DFT results

barium magnesium disilicate (space group C2/c), Sn_Si center, 1 in every 8 substituted; r²SCAN+rVV10; calculated maximum bandgap in the neighbourhood of the Fermi energy 4.261 eV; calculated energy of the lowest unoccupied state relative to the highest occupied state 4.261 eV; vs measured: Ba2MgSi2O7 (phase not stated): band gap = 7.44 eV (approximate, host of Eu-doped phosphor, photoluminescence excitation)
orthorhombic copper zinc silicon sulfide; M06; calculated maximum bandgap in the neighbourhood of the Fermi energy 3.347 eV; calculated energy of the lowest unoccupied state relative to the highest occupied state 3.347 eV; vs measured: band gap = 2.94 eV (orthorhombic, wurtzite-derived)
CsYbS2 (space group R-3m), As substituting for S, 1 in 14; HSE06 (remark: 4f levels left out; 4f moments left out); calculated maximum bandgap in the neighbourhood of the Fermi energy 1.103 eV; calculated energy of the lowest unoccupied state relative to the highest occupied state 0.908 eV; total spin magnetic moment of the cell 1 μ_B; max. atomic spin moment ms 0.335 μ_B
Y₂LuAlO₆ (space group R3̄), neutral Hᵢ center, supercell of 30 atoms; ωB97X (remark: doubtful); calculated maximum bandgap in the neighbourhood of the Fermi energy 5.426 eV
α-vanadium(V) oxide (space group Pmmn); MS1; calculated maximum bandgap in the neighbourhood of the Fermi energy 2.276 eV; calculated energy of the lowest unoccupied state relative to the highest occupied state 2.276 eV; vs measured: band gap = 2.24 eV (orthorhombic, semiconducting state, below transition temperature)
titania-II; HSE06; calculated maximum bandgap in the neighbourhood of the Fermi energy 4.187 eV; calculated energy of the lowest unoccupied state relative to the highest occupied state 4.187 eV; vs measured: TiO2 (Pbcn): optical gap = 3.18 eV (nanostructure, roughly, taken as an indirect gap, at an unstated temperature, by EELS and diffuse reflectance, on a nanocrystalline powder)
SrMoN₃ (space group P1); HSE06; calculated maximum bandgap in the neighbourhood of the Fermi energy 1.509 eV; calculated energy of the lowest unoccupied state relative to the highest occupied state 1.509 eV
GaAl₆As₇ (space group I4̄m2), neutral V_As center (site 4 of 4), supercell of 28 atoms; r2SCAN; calculated maximum bandgap in the neighbourhood of the Fermi energy 0.680 eV; calculated energy of the lowest unoccupied state relative to the highest occupied state 0.000 eV
potassium manganese chloride (space group P2₁/m), neutral Mnᵢ center, supercell of 30 atoms; HISS (remark: not the ground state); calculated maximum bandgap in the neighbourhood of the Fermi energy 2.098 eV; calculated energy of the lowest unoccupied state relative to the highest occupied state 1.461 eV; total spin magnetic moment of the cell 33 μ_B; max. atomic spin moment ms 4.546 μ_B
indium vanadate-V; TASK; calculated maximum bandgap in the neighbourhood of the Fermi energy 2.258 eV; calculated energy of the lowest unoccupied state relative to the highest occupied state 2.258 eV
Zn₄SSe₂Te (space group I4̄), neutral Se_S center, supercell of 32 atoms; HSE12; calculated maximum bandgap in the neighbourhood of the Fermi energy 2.674 eV; calculated energy of the lowest unoccupied state relative to the highest occupied state 2.674 eV
c-indium(III) oxide, Pt_In center (site 1 of 2), 1 in every 16 substituted; HSE06; calculated maximum bandgap in the neighbourhood of the Fermi energy 2.026 eV; calculated energy of the lowest unoccupied state relative to the highest occupied state 0.000 eV; vs measured: undoped In2O3 (bixbyite, Ia-3): band gap = 2.9 eV (direct)
LaY₃O₆ (space group R3), neutral V_Y center (site 1 of 3), supercell of 30 atoms; revPBE0; calculated maximum bandgap in the neighbourhood of the Fermi energy 3.927 eV; calculated energy of the lowest unoccupied state relative to the highest occupied state 0.996 eV; total spin magnetic moment of the cell 3 μ_B; max. atomic spin moment ms 0.688 μ_B
SnGe₃Si₂N₈ (space group R3̄m), neutral Si_Ge center, supercell of 56 atoms; DSH; calculated maximum bandgap in the neighbourhood of the Fermi energy 3.107 eV; calculated energy of the lowest unoccupied state relative to the highest occupied state 3.107 eV
InAl₃AsSb₃ (space group Amm2), neutral Al_In center, supercell of 32 atoms; HSE06; calculated maximum bandgap in the neighbourhood of the Fermi energy 1.004 eV; calculated energy of the lowest unoccupied state relative to the highest occupied state 1.004 eV
SrYCuSe₃ (space group Cmcm), Pd_Cu center, 25% Pd doping; LDA; calculated maximum bandgap in the neighbourhood of the Fermi energy 0.930 eV; calculated energy of the lowest unoccupied state relative to the highest occupied state 0.000 eV
In₁₅FeP₁₆ (space group I4̄3m); HSE12; calculated maximum bandgap in the neighbourhood of the Fermi energy 1.591 eV; calculated energy of the lowest unoccupied state relative to the highest occupied state 1.591 eV; max. atomic spin moment ms 3.924 μ_B
MgGa₂Se₂Te₂ (space group C2); HSE06; calculated maximum bandgap in the neighbourhood of the Fermi energy 2.372 eV; calculated energy of the lowest unoccupied state relative to the highest occupied state 2.372 eV
B3 magnesium selenide, Ti_Mg center, 1 in every 27 substituted; r²SCAN50 (remark: doubtful); calculated maximum bandgap in the neighbourhood of the Fermi energy 5.305 eV; vs measured: undoped MgSe (zinc blende, F-43m): band gap = 4.05 eV (300 K)
MgZn₂S₂Se (space group Cm), neutral V_Mg center, supercell of 36 atoms; HSE06; calculated maximum bandgap in the neighbourhood of the Fermi energy 2.620 eV; calculated energy of the lowest unoccupied state relative to the highest occupied state 0.000 eV; total spin magnetic moment of the cell 2 μ_B; max. atomic spin moment ms 0.398 μ_B
W₂RuSe₄ (space group P1̄), Br_Se center (site 3 of 4), 1 in every 16 substituted; SCAN+rVV10; calculated maximum bandgap in the neighbourhood of the Fermi energy 0.631 eV; calculated energy of the lowest unoccupied state relative to the highest occupied state 0.000 eV
CaGa₄O₇ (space group C2/c), Ti_Ca center, 1 in every 4 substituted; DD-r²SCANH; calculated maximum bandgap in the neighbourhood of the Fermi energy 4.403 eV; calculated energy of the lowest unoccupied state relative to the highest occupied state 1.635 eV; total spin magnetic moment of the cell 2 μ_B; max. atomic spin moment ms 1.531 μ_B
Na₂LiScCl₆ (space group R3), neutral V_Cl center (site 2 of 2), supercell of 40 atoms; HSE06; calculated maximum bandgap in the neighbourhood of the Fermi energy 4.450 eV; total spin magnetic moment of the cell 1 μ_B; max. atomic spin moment ms 0.512 μ_B; calculated energy of the lowest unoccupied state relative to the highest occupied state 1.057 eV
silicon dioxide (space group P6₃22), Ir_Si center, 1 in every 12 substituted; PBEsol; calculated maximum bandgap in the neighbourhood of the Fermi energy 2.132 eV; calculated energy of the lowest unoccupied state relative to the highest occupied state 0.568 eV; vs measured: undoped SiO2 (phase not stated): band gap = 9.0 eV (indirect)